[WC] B20 RuGe (P213), +0.5% uniaxial strain along [110] (remark: doubtful: the gap is so narrow that the bands may be crossed or inverted): theoretical VBM–CBM gap = 0.11 eV; vs measured: unstrained RuGe (B20 cubic, P213): band gap = 0.15 eV (ceramic, electrical resistivity)
[DFT-r2SCAN] NiAgAl (Cmcm) (remark: doubtful: it relaxed to a cell whose proportions differ from the given one's by over 8%): lowest zone-center optical phonon frequency (negative if imaginary) = 70.36 cm-1